Calculated properties

crystal	symmetry	case	observed	method	remark	top zone-centre optical mode [cm-1]
w-BN	P6$_{3}$mc, no. 186	-	BN (hexagonal, AA' stacking, P63/mmc): highest zone-centre phonon = 1367 cm⁻¹ (infrared spectroscopy)	PBE	without LO-TO splitting	1110
orthorhombic IrNi$_{3}$Si$_{8}$	Cmmm, no. 65	-	-	MACE-MPA-0 (machine-learned potential)	without LO-TO splitting	355
hexagonal TaMoN$_{2}$	P-6m2, no. 187	-	-	MACE-MPA-0 (machine-learned potential)	without LO-TO splitting	489
hexagonal NbZrN$_{2}$	P-6m2, no. 187	-	-	PET-OMAD-S (machine-learned potential)	without LO-TO splitting	637
trigonal Zn2AsBr	P3m1, trigonal	-	-	PBE+D3(BJ)	without LO-TO splitting	258
ScInN2	R-3m	-1% biaxial strain in the (10-10) plane	-	MACE-MPA-0 (machine-learned potential)	without LO-TO splitting	505
orthorhombic ZrGeO$_{4}$	Cmmm, no. 65	-	ZrGeO4 (I41/a): highest zone-centre phonon = 802 cm⁻¹ (powder, Raman spectroscopy)	MACE-MPA-0 (machine-learned potential)	without LO-TO splitting	742
cubic perovskite BaZrO$_{3}$	-	under biaxial strain of +0.75% in the (001) plane	unstrained BaZrO3 (cubic perovskite, Pm-3m): highest zone-centre phonon = 516 cm⁻¹ (single crystal, infrared reflectivity with Kramers-Kronig analysis)	LDA	without LO-TO splitting	529
wurtzite AlN	-	under biaxial strain of -1% in the (0001) plane	AlN (F-43m): highest zone-centre phonon = 646 cm⁻¹ (film, infrared spectroscopic ellipsometry)	PBE	without LO-TO splitting	714
SrPb2Si2	P-3m1	-	-	MACE-MPA-0 (machine-learned potential)	without LO-TO splitting	181
Nb3V2N5	R-3m	-	-	PET-OMat-S (machine-learned potential)	without LO-TO splitting	540
tetragonal Sn$_{2}$SSe	P4/mmm, no. 123	-	-	PBEsol	without LO-TO splitting	99